formula	space group	case	measured	method	remark	result
Ti3GaN2	P63/mmc	-	-	r2SCAN	-	e-ph resistivity at 300 K (I ∥ ab) 82.75 μΩ cm; phonon-limited electrical resistivity ρc at 300 K 87.89 μΩ cm; λ 0.635; electronic mean free path at T = 300 K 2.612 nm
Au2GeTe3	Cmc21	-	-	LDA	-	electronic DOS in a window of about ±0.4 eV centered on the Fermi energy 0.349 states/eV per atom
ordered CsNaCdTe1.5Se0.5	C2	-	-	r2SCAN	-	⟨d⟩ from the Na site to its 8 NNs 3.141 angstrom
Rh2CoAl4	R-3m	-	-	rev-vdW-DF2	-	E_form -0.77 eV per atom
Ti6InSi	P-6m2	-	-	MACE-MPA-0 (machine-learned potential)	without LO-TO splitting	maximum zone-center phonon frequency (no LO-TO splitting) 234 1/cm
Na2PtSe2	Cmc21	-1.2% uniaxial strain along [010]	-	HSE06	-	calculated minimum direct band gap 2.405 eV; energy difference ΔE with respect to the unstrained lattice 0.338 meV atom⁻¹; axial stress under uniaxial loading (tensile positive) -0.406 GPa
La2IrAg	R3m	-	-	mBEEF	doubtful: it includes the strain energy of another functional's geometry	E_form -0.57 eV per atom
CdGa2S4	P-42m	-	CdGa2S4 (I-4): band gap = 3.44 eV	RS-DDH	-	calculated energy gap 3.15 eV
K2BaCdBiSb	I212121	-	-	HSE06	-	CBM effective mass 0.10 m_0
B2 NiMn	-	+1.6% uniaxial strain along [110], other dimensions held	-	HSEsol	-	net spin moment 2.50 μB/atom
WInAl2	I4/mmm	-	-	r2SCAN	-	volume per atom 16.6 Å³/atom
bct Si	I4/mmm	-	Si (Fd-3m): volume = 20.02 Å³/atom (diffraction)	GFN1-xTB (tight binding)	-	volume per atom 23.1 Å³/atom